Computed values

With GGA-PBEsol, we obtain for Pb2Au4P3Sb (Cm) (-2% [100] uniaxial strain) an a-axis lattice constant of 11.38 Å, a lattice constant b of 3.391 Å, a lattice parameter c of 11.74 Å, a calculated density of 10.39 g/cc, a nearest-neighbor distance averaged over all atoms of 2.422 Å and a minimum first-shell distance around Au of 2.276 Å.
With PET-MAD-S 1.6 (machine-learned potential), we obtain for LaTeF (P4/nmm) an elastic stiffness coefficient c44 of 32.78 GPa.
With AM05, we obtain for Nb (Fm-3m) a calculated band-gap energy of 0.00 eV. Experiment gives Nb (phase not stated) a band gap of 0 eV (a metal, no gap).
Calculations on HgMg5STe2Se3 (Cm) (biaxially strained by +2.4% in the (100) plane) with GGA-PBEsol yield a conduction-band effective mass of 0.15 mₑ.
Calculations on AuSbS2 (P4mm) (+2.4% [110] uniaxial strain, lateral dimensions fixed) with PBE+D3(BJ) yield a nearest-neighbor distance averaged over all atoms of 2.536 Å, a minimum first-shell distance around Sb of 2.706 Å and a maximum distance from Sb to its first-shell neighbors of 2.706 Å.
With GGA-PBE, we obtain for Mo2HfSi2 (I4/mmm) a lowest zone-centre optic mode frequency (negative when imaginary) of -127.4 cm-1.
With GGA-PBEsol, we obtain for NbTaLi2O6 (R-3) an a-axis lattice constant of 5.162 Å, a lattice parameter c of 13.72 Å, a calculated density of 6.037 g/cc, a nearest-neighbor distance averaged over all atoms of 1.982 Å, a minimum first-shell distance around Ta of 1.983 Å and a maximum distance from Ta to its first-shell neighbors of 1.983 Å.
Calculations on NbTaLuYO8 (P2) with MACE-MPA-0 (machine-learned potential) yield a bulk modulus K of 126 GPa.
With GGA-PBE, we obtain for Sr2Co5Cd5 (P-6m2) (on the lattice of Sr2Pt5Cd5) a nearest-neighbor distance averaged over all atoms of 2.667 Å and an average distance from the Co site to its first coordination shell of 2.726 Å.
Calculations on ZrSnSSe3 (Pm) with r2SCAN+D3(BJ) yield a ΔE_f of -1.01 eV per atom.
Calculations on SnSi4Ge5 (R3m) (+1% biaxial strain in the (0001) plane) with GGA-PBEsol yield a cell volume per atom of 22.9 Å3/atom.
With GGA-PBEsol, we obtain for Bi2FeAlO6 (P4/mmm) (at 6 GPa) a dilatation ΔV/V of -2.829 %.
With GFN1-xTB (tight binding), we obtain for wurtzite BP (P63mc) (+1% (0001) biaxial strain, out-of-plane dimension fixed) a calculated band-gap energy of 2.60 eV. When unstrained BP (F-43m) is measured, the band gap is 2.0 eV (298 K).
With PET-OMat-S (machine-learned potential), we obtain for Ir2GeSi2 (I4/mmm) (biaxially strained by +0.75% in the (001) plane) a strain energy of 1.482 meV atom⁻¹ and an average in-plane stress (tensile positive) of 1.921 GPa.
With GGA-PBE, we obtain for NiVSi (F-43m) a ΔE_f of -0.33 eV per atom.
With GGA-PBE, we obtain for Pt2Si3 (P63/mmc) an a-axis lattice constant of 3.939 Å, a lattice parameter c of 12.09 Å, a calculated density of 9.699 g/cc, a nearest-neighbor distance averaged over all atoms of 2.478 Å, a minimum first-shell distance around Pt of 2.434 Å and a maximum distance from Pt to its first-shell neighbors of 2.731 Å. As measured, Pt2Si3 (P63/mmc) has a = 3.841, c = 11.924 Å (film, X-ray diffraction).